DFT results

Nb (niobium) / WC / electronic DOS in a window of about ±0.2 eV centered on the Fermi energy 1.530 states/eV per atom / mean Fermi velocity ⟨v$_F$⟩ 5.561 10⁵ m/s
NiAl$_2$ (Immm), -2.4% equibiaxial strain in (001), other strain components zero / RPBE / electronic DOS in a window of about ±0.2 eV centered on the Fermi energy 0.281 states/eV per atom / mean Fermi velocity ⟨v$_F$⟩ 7.405 10⁵ m/s / strain energy 13.49 meV atom⁻¹ / avg. in-plane stress (+ = tension) -6.548 GPa
GaSn (P6$_3$/mmc) / GGA-PBE / electronic DOS in a window of about ±0.2 eV centered on the Fermi energy 0.440 states/eV per atom / mean Fermi velocity ⟨v$_F$⟩ 10.76 10⁵ m/s
CdMnBi$_2$ (P4/nmm) / r2SCAN meta-GGA (remark: not the ground state) / electronic DOS in a window of about ±0.2 eV centered on the Fermi energy 0.636 states/eV per atom / degree of spin polarisation around E$_F$ -22.74 % / max. atomic spin moment m$_s$ 3.919 Bohr magnetons
Fe$_2$PtNi (Pmm2), (010) plane strained biaxially by -1.5% / WC / electronic DOS in a window of about ±0.2 eV centered on the Fermi energy 0.870 states/eV per atom / mean Fermi velocity ⟨v$_F$⟩ 3.062 10⁵ m/s / degree of spin polarisation around E$_F$ -41.62 % / max. atomic spin moment m$_s$ 2.608 Bohr magnetons
fcc ruthenium / GGA-PBE / electronic DOS in a window of about ±0.2 eV centered on the Fermi energy 1.110 states/eV per atom / mean Fermi velocity ⟨v$_F$⟩ 6.660 10⁵ m/s / VRH shear modulus G 189.5 GPa / Hill Young's modulus E$_H$ 472.8 GPa / C11 479.8 GPa / C12 228.1 GPa [experimental value: Ru (P63/mmc): Young's modulus = 414 GPa (static); Ru (hcp, P63/mmc): shear modulus = 173 GPa]
rock-salt hafnium nitride (Fm$\bar{3}$m) / TPSS / electronic DOS in a window of about ±0.2 eV centered on the Fermi energy 0.308 states/eV per atom / mean Fermi velocity ⟨v$_F$⟩ 10.73 10⁵ m/s
TiW (Cmmm) / PBE+SOC / electronic DOS in a window of about ±0.2 eV centered on the Fermi energy 1.364 states/eV per atom / mean Fermi velocity ⟨v$_F$⟩ 3.828 10⁵ m/s
PdFe (Pm$\bar{3}$m), keeping the CoFe lattice / AM05 / electronic DOS in a window of about ±0.2 eV centered on the Fermi energy 1.337 states/eV per atom / mean Fermi velocity ⟨v$_F$⟩ 3.080 10⁵ m/s / degree of spin polarisation around E$_F$ -77.29 % / max. atomic spin moment m$_s$ 2.746 Bohr magnetons [experimental value: unstrained PdFe (P4/mmm): ordered moment = 2.9 μB (for Fe, neutron diffraction)]
CrCoBr4 (Cmmm) / RPBE / electronic DOS in a window of about ±0.2 eV centered on the Fermi energy 0.781 states/eV per atom / degree of spin polarisation around E$_F$ 8.50 % / max. atomic spin moment m$_s$ 3.701 Bohr magnetons
CuCo2AlO4 (C2/m), +1.5% biaxial strain in the (001) plane, other dimensions held / GGA-PBE / electronic DOS in a window of about ±0.2 eV centered on the Fermi energy 0.358 states/eV per atom / strain energy 6.430 meV atom⁻¹ / avg. in-plane stress (+ = tension) 6.252 GPa
TaWTe$_4$ (P$\bar{6}$m2) / GGA-PBE / electronic DOS in a window of about ±0.2 eV centered on the Fermi energy 0.495 states/eV per atom
TaWMoS6 (P3m1) / r2SCAN+D3(BJ) / electronic DOS in a window of about ±0.2 eV centered on the Fermi energy 0.254 states/eV per atom
TaTe$_2$ (tantalum ditelluride) (P6$_3$/mmc) / r2SCAN meta-GGA / electronic DOS in a window of about ±0.2 eV centered on the Fermi energy 0.877 states/eV per atom
HfVNb$_2$N$_4$ (P2/m) / DFT-LDA / electronic DOS in a window of about ±0.2 eV centered on the Fermi energy 0.546 states/eV per atom
LaOs2Si2 (I4/mmm) / DFT-LDA / electronic DOS in a window of about ±0.2 eV centered on the Fermi energy 0.508 states/eV per atom
PdNiSi$_2$ (Pmn2$_1$) / GGA-PBEsol / electronic DOS in a window of about ±0.2 eV centered on the Fermi energy 0.290 states/eV per atom
B2 TiOs (Pm$\bar{3}$m) / GGA-PBE / electronic DOS in a window of about ±0.2 eV centered on the Fermi energy 0.215 states/eV per atom
SrZrNi$_2$Ga$_2$ (Imm2), at 0.5 GPa / AM05 / electronic DOS in a window of about ±0.2 eV centered on the Fermi energy 0.735 states/eV per atom
ZrSi (P63/mmc), +1.6% biaxial strain in the (0001) plane / DFT-LDA (remark: doubtful: the k-mesh, or the interpolation on it, may be too coarse) / electronic DOS in a window of about ±0.2 eV centered on the Fermi energy 0.337 states/eV per atom / mean Fermi velocity ⟨v$_F$⟩ 4.159 10⁵ m/s
B2 ruthenium aluminide, at 12 GPa / r2SCAN meta-GGA / electronic DOS in a window of about ±0.2 eV centered on the Fermi energy 0.706 states/eV per atom / mean Fermi velocity ⟨v$_F$⟩ 6.149 10⁵ m/s / T$_m$ 3192 K [experimental value: RuAl (Pm-3m) at ambient pressure: melting point = 2333 K]
SnZrS$_2$Te$_2$, sheet, ε$_{biax}$ = -0.75% in plane / r2SCAN meta-GGA / electronic DOS in a window of about ±0.2 eV centered on the Fermi energy 0.259 states/eV per atom
YMnAl (P4/nmm) / PW91 / electronic DOS in a window of about ±0.2 eV centered on the Fermi energy 0.870 states/eV per atom / degree of spin polarisation around E$_F$ -39.86 % / max. atomic spin moment m$_s$ 2.322 Bohr magnetons
Cu$_4$SnP$_4$ (P$\bar{4}$3m) / GGA-PBE / electronic DOS in a window of about ±0.2 eV centered on the Fermi energy 0.501 states/eV per atom